Computed values

formula  symmetry  case  method  remark  result  experiment
monoclinic MoReS4  Cm  2D sheet, 2 layers thick  optB88-vdW  -  average DOS within approximately ±0.2 eV of the Fermi level 0.521 states/eV per atom  -
ScCu3In2O6  C2/m  (010) surface, 4.9 Å film  r²SCAN+D3(BJ)-ATM  -  CBM depth below vacuum 3.62 eV  -
brucite (MgH2O2)  -  2D sheet, 1L nanosheet  PBE+D3(BJ)  -  electron band mass 0.75 m₀  -
orthorhombic lithium orthothioborate (Li3BS3)  Pnma  v(S)× (site 2 of 2), 28-atom simulation cell  DFT-PBEsol  -  average outward displacement of the defect's nearest neighbors -0.177 Å; maximum atomic displacement in the host lattice 0.274 Å  -
(010) orthorhombic TlBiCl4 surface  Cmmm  20.2 Å thick film  DFT-PBE  -  ionization potential (IP) 6.51 eV  -
(100) orthorhombic FeNiB2 surface  Pmn21  7.7 Å thick film  DFT-PBEsol  doubtful  work function Φ 5.19 eV  -
(100) orthorhombic ScTaB2 surface  Pmn21  4.7 Å thick film  PET-OMAD-S (machine-learned potential)  -  γ_surf 2.89 J/m²  -
Cd2HgZn2S5  R3m  -  DFT-r2SCAN  -  lattice parameter a 4.005 Å; c-axis lattice parameter 49.87 Å; mass density 5.153 g cm⁻³; mean nearest-neighbor separation 2.430 Å; shortest interatomic distance d_min 2.325 Å  -
monoclinic diarsenic triselenide (As2Se3)  C2/m  2D sheet, 2 layers thick  HSE06@PBE  -  ionization potential (IP) 5.39 eV  -
(110) orthorhombic FeNi3B2 surface  Fmm2  5.4 Å thick film  DFT (LDA)  not the ground state  average DOS within approximately ±0.2 eV of the Fermi level 0.878 states/eV per atom; spin polarisation in the vicinity of the Fermi level -51.13 %; largest on-site spin moment 2.715 μB  -
NaIn  Fd-3m  -  PET-OMAD-S (machine-learned potential)  -  average volume per atom 24.4 A^3/atom  volume = 24.63 Å³/atom (diffraction)
(110) zircon-type yttrium vanadate surface  -  5.0 Å thick film  LDA+U  -  ionization potential (IP) 7.64 eV  -
trigonal Pb2CdS2Se  P3m1  v(S)× (next to 6 Pb), 24-atom simulation cell  HSE06@PBE  -  computed widest gap in the density of states around E_F 0.647 eV; computed HOMO-LUMO energy gap ΔE_HL 0.647 eV  -
orthorhombic Cu3TaSe2S2  Cmm2  -  DFT-r2SCAN  -  average volume per atom 21.7 A^3/atom  -
trigonal Hf2NbN3  P-3m1  -  PET-OMat-S (machine-learned potential)  -  average volume per atom 11.5 A^3/atom  -
KLaZrTiO6  I-4  -  DFT-r2SCAN  -  E_form -3.43 eV/atom  -